Computed values

According to r2SCANh, M'-type TaYO4 has a theoretical band gap Eg of 5.49 eV. In the lab, it shows an optical gap of 5.1 eV (at an unstated temperature, from absorption and luminescence, on a powder).
At the r2SCAN+rVV10 level, orthorhombic GaZn3IrGd (Cmcm, No. 63) shows a formation enthalpy of -0.38 eV per atom.